First-principles data

## InRhTiO5 in P21/c
r2SCAN results
E_f: -2.08 eV/atom

## GeNiO6W in P4_2nm, No. 102
r2SCAN+U results
E_f: -1.88 eV/atom

## As2Cu2Zn in I4/mmm, No. 139
r2SCAN+rVV10 results
E_f: 0.16 eV/atom

## As3GaNi3 in P3m1, No. 156
r2SCAN+rVV10 results
E_f: -0.29 eV/atom

## IrMnO6Ti in P4_2nm, No. 102
r2SCAN+U results
E_f: -2.02 eV/atom

## Cu2O4Ta in P-1, No. 2
r2SCAN results
E_f: -1.83 eV/atom

## ScAlNb2Te6 in Pnma
r2SCAN+rVV10 results
E_f: -0.68 eV/atom

## FeO7ScZn4 in P6_3/mmc, No. 194
r2SCAN+U results
E_f: -2.12 eV/atom

## GaHfN2 in P2/m, No. 10
r2SCAN results
E_f: -1.24 eV/atom

## Fe2Al2Si3 in P1
r2SCAN results
E_f: -0.20 eV/atom

## ordered InTe0.5S2.5 in I-4, No. 82
r2SCAN+rVV10 results
E_f: -0.43 eV/atom

## S12Tl5Y3 in C2/m, No. 12
r2SCAN results
E_f: -1.04 eV/atom

## BeGaP3Si in P2_1, No. 4
r2SCAN+rVV10 results
E_f: -0.45 eV/atom

## MgS6Sc2Ta in P-31m, No. 162
r2SCAN+rVV10 results
E_f: -1.63 eV/atom

## Cu3HgO4 in P-1, No. 2
r2SCAN+U results
E_f: -0.67 eV/atom

## orthorhombic O4Pb3 in Pbam, No. 55
r2SCAN+rVV10 results
E_f: -1.20 eV/atom
experiment: O4Pb3 (P42/mbc): formation enthalpy = -718.6 kJ/mol, or -1.064 eV/atom (298 K, Kubaschewski thermochemical tables)